Calculated properties

According to HSE, As2 Cd2 Ra1 in P-3m1 has a calculated band gap of 0.71 eV. At the r²SCAN+U level, Fe2 O12 Y5 in C2 shows a largest site-resolved magnetic moment of 3.28 μB, a saturation magnetisation μ_0M_s of 0.34 T and an energy gain of the FM state over the most stable alternative spin configuration of 1 meV per magnetic atom. At the r²SCAN level, CsYTa2O7 in P4/mmm shows a calculated min. direct gap of 2.78 eV. At the GGA-PBE level, Cs2Sn2O3 in I213 shows a calculated density of 4.76 g/cm3, a signed distance to the hull of all other phases (positive above) of 14 meV per atom and a cohesive energy E_c of 3.86 eV atom⁻¹. In the lab, Cs2Sn2O3 (orthorhombic, Pnma) shows a density of 4.84 g/cm³. According to r²SCAN+U, O4 V3 in I41/amd has a V/N of 10.8 A^3/atom. At the DD-r²SCANH with spin-orbit coupling level, Cs1 Te2 Y1 in P63/mmc shows an E_g^dir − E_g (DD-r2SCANH) of 0.80 eV. According to r²SCANh, H4 K2 Pd1 in I4/mmm has a formation energy from the elements of -0.38 eV atom⁻¹. According to r²SCAN+rVV10, Bi2 Hf5 S13 in P2/m has a V/N of 23.9 A^3/atom. According to r²SCAN, ordered P2Se0.5S2.5 in C2221 has a V/N of 29.9 A^3/atom. According to r²SCAN, Sr2YSi6 in I41/amd has a V/N of 21.6 A^3/atom. According to GGA-PBE, Ba3Zr2S7 in I4/mmm has a V/N of 27.1 A^3/atom. Measurements on Ba3Zr2S7 (I4/mmm) find a volume of 26.55 Å³/atom (295 K, diffraction). At the r²SCAN+rVV10 level, Ba1 Se3 Si1 in C2/m shows a formation energy from the elements of -1.32 eV atom⁻¹. At the r²SCAN+U fit to orders level, ferric oxide in Cmc21 (transition: Néel) shows a Curie-Weiss temperature from energy mapping of -1725 K. In the lab, Fe2O3 (hematite, R-3c) shows a Curie-Weiss temperature of -2000 K. According to r²SCAN, MnPd2Be in P4/mmm has a net spin moment of 0.00 μB/atom. At the r²SCAN+U level, Co2 Cs3 O5 in Pm shows a formation energy from the elements of -1.37 eV atom⁻¹. According to r²SCAN, CsMnP in P4/nmm has a formation energy from the elements of -0.66 eV atom⁻¹.